Calculated properties

Formula; Symmetry; Theory; Cell volume per atom [Å³/atom]; measured
Ni2Sc; Fd-3m, No. 227; DFT-HSE06; 13; volume = 13.72 Å³/atom (diffraction)